Calculated properties

formula; space group; case; theory; remark; result; expt.
TiGeO₄; Pmn2₁; -; DFT-PBE; -; volume 10 Å³/atom; -
Ca₂F₃Cl; R3m; -; DFT-PBEsol; doubtful; hole mass (harmonic mean over directions) 1.866 m_e; -
Cu₂InGaO₄; P3̄m1; on the lattice of Cu2InAlO4; DFT-r2SCAN; -; theoretical smallest direct gap 1.629 eV; -
zinc monoxide; F4̄3m; -; PBE+D4+U; -; hole mass (harmonic mean over directions) 0.532 m_e; ZnO (wurtzite, P63mc): hole mass = 0.59 m_e (single value)
magnesium metasilicate; R3c; -; rigid-ion Morse (force field); -; "shear modulus (Hill average) 93.37 GPa; Young's modulus (Hill average) 243.7 GPa; elastic constant C11 423.4 GPa; elastic constant C12 174.9 GPa; elastic constant C13 97.76 GPa; elastic constant C33 323.8 GPa"; "MgSiO3 (Ca-poor pyroxene): shear modulus = 76 GPa; MgSiO3 (phase not stated): Young's modulus = 90 GPa (ceramic)"
lead zirconate titanate 50/50; R3m; -1.6% biaxial strain in the (0001) plane; DFT (LDA); -; "hole mass (harmonic mean over directions) 0.572 m_e; energy relative to the unstrained cell 6.576 meV/atom; mean in-plane stress, positive in tension -5.141 GPa"; -
WMoO₆; Pmm2; -; DFT-PBEsol; -; volume 14 Å³/atom; -
indium monoantimonide; Pmmn; -; DFT-PBEsol; -; density of states within about 0.4 eV of the Fermi level 0.565 states/eV per atom; -
Sc₃NTe₃; P6̄2m; -; PET-OMat-S (machine-learned potential); -; formation energy -1.2 eV/atom; -
In₅Al₃N₈; C2/m; -0.5% biaxial strain in the (010) plane; DFT-r2SCAN; -; "hole mass (harmonic mean over directions) 0.694 m_e; energy relative to the unstrained cell 0.904 meV/atom; mean in-plane stress, positive in tension -2.336 GPa"; -
LiCrRu₂; Fm3̄m; +0.5% biaxial strain in the (001) plane; PET-MAD-S 1.6 (machine-learned potential); -; lowest optical phonon at the zone centre (negative if imaginary) 148.9 cm⁻¹; -
Al₂PAs; R3m; -; GFN1-xTB (tight binding); -; "elastic constant C44 29.43 GPa; Poisson's ratio (Hill average) 0.290; Vickers hardness (empirical estimate) 5.072 GPa; longitudinal speed of sound in a polycrystal 6.057 km/s; transverse speed of sound in a polycrystal 3.295 km/s; elastic Debye temperature 393.9 K"; -
NbW₃; Fm3̄m; -; DFT-PBEsol; -; lowest optical phonon at the zone centre (negative if imaginary) 172.4 cm⁻¹; -
Pb₇SeTe₆; C2/m; -; DFT-r2SCAN; doubtful; hole mass (harmonic mean over directions) 0.115 m_e; -
Pb2ZnO3; C2/m; on the lattice of Sn2ZnO3; WC; -; mean electron effective mass 0.34 m_e; -
Sr₂OF₂; Cmmm; -; DFT-PBEsol; -; mean electron effective mass 0.54 m_e; -
K2Cd3Ga3; R3m; -; PBE+D3; -; theoretical band gap 0.0 eV; -
SnSSe; R3m; on the lattice of WSSe; LDA (VWN); -; theoretical band gap 0.0 eV; SnSSe (alloy, P-3m1): band gap = 1.59 eV (nanostructure, diffuse reflectance)
tungsten(IV) sulfide; P6₃/mmc; -; r2SCAN+D3(BJ)-ATM; without LO-TO splitting; highest zone-center phonon frequency 443 cm-1; highest zone-centre phonon = 438.3 cm⁻¹ (powder, 300 K, infrared reflectance)
rubidium iodide; Pm3̄m; on the lattice of CsI; DFT-PBE; -; "mean distance to the nearest neighbour 4.043 Å; mean distance from the Rb site to its 8 nearest neighbours 4.043 Å"; -
TiSTe; P6̄m2; -; DFT-PBE; -; "density of states within about 0.2 eV of the Fermi level 0.739 states/eV per atom; spin polarisation near the Fermi level 23.50 %; largest spin moment on one atom 0.233 μB"; -
NiAs-type nickel monotelluride; -; -; DFT (LDA); -; lowest optical phonon at the zone centre (negative if imaginary) 103.7 cm⁻¹; -
bismuth antimonate; Cmmm; +1.6% uniaxial strain along [010]; PBE+D3(BJ); -; theoretical band gap 0.9 eV; -
elemental iron; Fm3̄m; -; DFT-PBE; doubtful; volume 10 Å³/atom; Fe (Im-3m): volume = 11.77 Å³/atom (300 K, diffraction)
ScGaN₂; R3̄m; on the lattice of ScInN2; DFT (LDA); -; theoretical smallest direct gap 1.534 eV; -
NaCl-type indium monophosphide; -; -; PBE+D4; -; formation energy 0.0 eV/atom; InP (F-43m): formation enthalpy = -88.7 kJ/mol (298 K)
Ge₄ScBi₃Te₁₀; Pm; -0.75% biaxial strain in the (001) plane; DFT-r2SCAN; -; theoretical smallest direct gap 0.518 eV; -
GeSi7; Pmm2; +1.5% shear strain between [100] and [010]; GFN1-xTB (tight binding); -; lowest optical phonon at the zone centre (negative if imaginary) 92.35 cm⁻¹; -
SrCaRu₂O₆; I4̄2m; -; DFT-PBE; -; formation energy -1.8 eV/atom; -
W₃Re; P2/m; +2% biaxial strain in the (001) plane; DFT-PBE; -; volume 16 Å³/atom; -
NiCuAl₂; P4/mmm; -; DFT-PBEsol; -; elastic Debye temperature 490.6 K; -
KBiTi₂O₆; P4/mmm; -; DFT-PBEsol; doubtful; mean electron effective mass 0.69 m_e; -